{"compound": "molybdenum nickel arsenide MoNiAs2", "space_group": "P21/m", "method": "r²SCAN", "V/N [Å^3/atom]": 15.2}
{"compound": "La3Ni5Zn4", "space_group": "Cm", "system": "no spin", "method": "r²SCAN", "V/N [Å^3/atom]": 16.9}
{"compound": "barium strontium niobium oxide Ba3SrNb2O9", "space_group": "P-3m1", "method": "r²SCAN", "V/N [Å^3/atom]": 15.7, "lab value": "Ba3SrNb2O9 (P63/mmc): volume = 16.33 Å³/atom (diffraction)"}
{"compound": "CrN", "space_group": "P-3m1", "method": "r²SCAN", "V/N [Å^3/atom]": 10.2, "lab value": "CrN (Fm-3m): volume = 8.92 Å³/atom (diffraction)"}
{"compound": "Cr2O3F", "space_group": "P1", "method": "r²SCAN+U", "V/N [Å^3/atom]": 9.9}
{"compound": "yttrium platinum germanide Y2PtGe6", "space_group": "Cm", "method": "r²SCAN", "V/N [Å^3/atom]": 20.3}
{"compound": "beta-Fe2O(PO4)", "space_group": "I41/amd", "method": "GGA-PBE", "V/N [Å^3/atom]": 11.5, "lab value": "volume = 11.13 Å³/atom (17 K, diffraction)"}
{"compound": "Ti-Pd-Al compound Ti3PdAl2", "space_group": "R-3m", "method": "r²SCAN", "V/N [Å^3/atom]": 16.4}
{"compound": "BaSrNb2O6", "space_group": "P4/mmm", "method": "r²SCAN", "V/N [Å^3/atom]": 13.5}
{"compound": "sodium molybdenum fluoride Na2MoF6", "space_group": "C2/m", "method": "r²SCAN+U", "V/N [Å^3/atom]": 19.1}
{"compound": "sodium nickel iron fluoride NaNiFeF6", "space_group": "R3", "method": "r²SCAN+U", "V/N [Å^3/atom]": 12.6}
{"compound": "ScZrAsTe", "space_group": "P63mc", "method": "r²SCAN", "V/N [Å^3/atom]": 22.6}
{"compound": "tantalum molybdenum carbide Ta3Mo2C4", "space_group": "P-3m1", "system": "without spin polarization", "method": "r²SCAN", "V/N [Å^3/atom]": 11.6}
{"compound": "cesium niobium molybdenum sulfide CsNbMo2S3", "space_group": "P21/m", "method": "r²SCAN+rVV10", "V/N [Å^3/atom]": 23.8}
{"compound": "InSiSe3", "space_group": "C2/m", "method": "r²SCAN+rVV10", "V/N [Å^3/atom]": 25.1}
{"compound": "iron titanium oxide Fe5Ti2O10", "space_group": "P1", "method": "r²SCAN+U", "V/N [Å^3/atom]": 10.6}